Within DFT (LDA), Ni2TaAl in P4/mmm is found to have a density of states within about 0.2 eV of the Fermi level of 0.661 states/eV per atom and a mean Fermi velocity of 4.641 10⁵ m/s.
magnesium monosulfide in P6₃mc (started as P63mc) was studied in DFT-r2SCAN, where its volume equals 22.6 Å³/atom. Measurements on MgS (Fm-3m) find a volume of 17.61 Å³/atom (diffraction).